DFT results

Crystal & Space group & Case & measured & Theory & Remark & Result \\
\hline
(110)-oriented ScZrRuIr surface & F-43m & 6.8 Å thick & - & r²SCAN & - & work function 4.3 eV \\
Ta2ReS5Se & Cm & neutral Ta monovacancy, 36-atom cell, chemical potentials of the pure elements & - & HSE06+D3(BJ) & doubtful: it includes the strain energy of another functional's geometry & formation energy 8.0 eV \\
(11-20)-oriented Pb3CdS2Se2 surface & R-3m & 4.2 Å thick & - & PET-MAD-S 1.6 (machine-learned potential) & - & surface energy per unit area 0.2 J/m2 \\
W2NiB2 & Immm & - & - & GGA-PBEsol & - & density of states N(E) averaged over approximately EF ± 0.4 eV 0.317 states/eV per atom \\
Pt13Ag3 & P-6m2 & - & - & mBEEF & - & density of states N(E) averaged over approximately EF ± 0.4 eV 1.041 states/eV per atom \\
Ba2ZnBi2 & Ibam & - & a = 7.28, b = 14.325, c = 7.089 Å (200 K, diffraction, on the paper's own axes) & HSE & - & calculated density 6.633 g/cm3; average nearest-neighbor distance ⟨dNN⟩ 3.084 Å; lattice parameter along the a axis 7.355 Å; lattice constant b 14.45 Å; lattice constant c 7.140 Å; average nearest-neighbor distance around Zn (CN = 4) 2.863 Å \\
AgCd2AlS4 & I-42m & - & - & r²SCAN & - & VRH shear modulus G 18.76 GPa; Hill-averaged Young's modulus 51.32 GPa; elastic constant C11 81.87 GPa; elastic constant C12 57.71 GPa; elastic constant C13 57.58 GPa; elastic constant C33 75.53 GPa \\
Ga7PAs2Sb4 & Imm2 & neutral Sb-on-As antisite defect (site 1 of 2), 28-atom cell, chemical potentials of the pure elements & - & SevenNet-0 (machine-learned potential) & - & formation energy 0.4 eV \\